- rhombohedral Al1 Ga1 In5 N7 in R3m, no. 160: PET-MAD-S 1.6 (machine-learned potential) (remark: without LO-TO splitting) ω<sub>max</sub>(Γ) 616 cm-1
- AlMn<sub>5</sub> in Cmmm: PET-OMat-S (machine-learned potential) (remark: without LO-TO splitting) ω<sub>max</sub>(Γ) 384 cm-1
- Sr<sub>6</sub>N<sub>2</sub>BiAs in Fm-3m: GGA-PBEsol (remark: without LO-TO splitting) ω<sub>max</sub>(Γ) 401 cm-1
- Al<sub>4</sub>Co<sub>3</sub>Pt in Im-3m: MACE-MPA-0 (machine-learned potential) (remark: without LO-TO splitting) ω<sub>max</sub>(Γ) 373 cm-1
- AlNi<sub>2</sub>CaAs in I-4m2: MACE-MPA-0 (machine-learned potential) (remark: without LO-TO splitting) ω<sub>max</sub>(Γ) 264 cm-1
- Zn<sub>2</sub>Mg<sub>2</sub>Se<sub>3</sub>Te in P3m1: PET-OMat-S (machine-learned potential) (remark: without LO-TO splitting) ω<sub>max</sub>(Γ) 320 cm-1
- NiCo<sub>2</sub>Fe<sub>2</sub> in R3m: EAM (force field) (remark: without LO-TO splitting) ω<sub>max</sub>(Γ) 291 cm-1
- CrTi<sub>3</sub>Te<sub>6</sub> in R-3: PET-OMat-S (machine-learned potential) (remark: without LO-TO splitting) ω<sub>max</sub>(Γ) 259 cm-1
- SnZr<sub>4</sub>C<sub>2</sub>Se in P-6m2: SevenNet-l3i5 (machine-learned potential) (remark: without LO-TO splitting) ω<sub>max</sub>(Γ) 556 cm-1
- Sn<sub>2</sub>AgAuCu in P3m1: PET-OMat-S (machine-learned potential) (remark: without LO-TO splitting) ω<sub>max</sub>(Γ) 180 cm-1
- C<sub>3</sub>H<sub>3</sub>IN<sub>2</sub>O<sub>3</sub> in P2<sub>1</sub>/m, at 3 gigapascals: rVV10 (remark: without LO-TO splitting) ω<sub>max</sub>(Γ) 3140 cm-1
- GaIn<sub>4</sub>P<sub>4</sub>As in I-4m2: GFN1-xTB (tight binding) (remark: without LO-TO splitting) ω<sub>max</sub>(Γ) 361 cm-1
- NiCo<sub>2</sub>Fe in I-4m2: MEAM (force field) (remark: without LO-TO splitting) ω<sub>max</sub>(Γ) 289 cm-1
- Zn<sub>2</sub>SeO in P-4m2: PBEsol+U+D4 (remark: without LO-TO splitting) ω<sub>max</sub>(Γ) 465 cm-1
- ZnCdTe<sub>2</sub> in R3m, -3% (0001) biaxial strain, out-of-plane dimension fixed: optB88-vdW (remark: without LO-TO splitting) ω<sub>max</sub>(Γ) 187 cm-1
- CdIn<sub>6</sub>Ca<sub>2</sub> in P-3m1: MACE-MPA-0 (machine-learned potential) (remark: without LO-TO splitting) ω<sub>max</sub>(Γ) 148 cm-1
- SnRh<sub>2</sub>Np<sub>2</sub> in P4/mbm: GGA-PBEsol (remark: without LO-TO splitting) ω<sub>max</sub>(Γ) 156 cm-1
- PbTaY in P4/nmm: PET-MAD-S 1.6 (machine-learned potential) (remark: without LO-TO splitting) ω<sub>max</sub>(Γ) 179 cm-1
- Li3Nb2S11 in C2/c: GGA-PBEsol (remark: without LO-TO splitting) ω<sub>max</sub>(Γ) 516 cm-1
- HfSiO4 in F-43m: r²SCAN (remark: without LO-TO splitting) ω<sub>max</sub>(Γ) 1085 cm-1; vs experiment: HfSiO4 (I41/amd): highest zone-centre phonon = 1018 cm⁻¹ (Raman spectroscopy)
- V3Mn5Co3Zn in P3m1: SevenNet-l3i5 (machine-learned potential) (remark: without LO-TO splitting) ω<sub>max</sub>(Γ) 434 cm-1
- AuRh<sub>2</sub>Y<sub>3</sub> in P4/mmm: PET-OMat-S (machine-learned potential) (remark: without LO-TO splitting) ω<sub>max</sub>(Γ) 195 cm-1
- AlGa<sub>4</sub>Fe in I4/mcm: MACE-MPA-0 (machine-learned potential) (remark: without LO-TO splitting) ω<sub>max</sub>(Γ) 328 cm-1
- GaAlCo<sub>6</sub>Si<sub>4</sub> in P6/mmm: GGA-PBEsol (remark: without LO-TO splitting) ω<sub>max</sub>(Γ) 498 cm-1
- ZnHg<sub>2</sub>Cd<sub>3</sub>S<sub>6</sub> in P3m1: GGA-PBEsol (remark: without LO-TO splitting) ω<sub>max</sub>(Γ) 321 cm-1
- HgMgBa<sub>2</sub>O<sub>4</sub> in P2/m: PET-OMat-S (machine-learned potential) (remark: without LO-TO splitting) ω<sub>max</sub>(Γ) 752 cm-1
- CdGe<sub>3</sub>Se<sub>2</sub>Te<sub>2</sub> in R3m: SevenNet-0 (machine-learned potential) (remark: without LO-TO splitting) ω<sub>max</sub>(Γ) 174 cm-1
- FeMnCsO<sub>6</sub> in P-31m: PET-OMat-S (machine-learned potential) (remark: not the ground state; without LO-TO splitting) ω<sub>max</sub>(Γ) 576 cm-1
- Co2NiAl in P4/mmm: r²SCAN (remark: without LO-TO splitting) ω<sub>max</sub>(Γ) 354 cm-1
- CrMo<sub>3</sub>WC<sub>5</sub> in Amm2: PET-OMat-S (machine-learned potential) (remark: without LO-TO splitting) ω<sub>max</sub>(Γ) 662 cm-1
- KHBr<sub>2</sub> in R-3m: PET-OMat-S+D3(BJ) (machine-learned potential) (remark: without LO-TO splitting) ω<sub>max</sub>(Γ) 937 cm-1
- In2ScAlO6 in C2/m: GGA-PBEsol (remark: without LO-TO splitting) ω<sub>max</sub>(Γ) 692 cm-1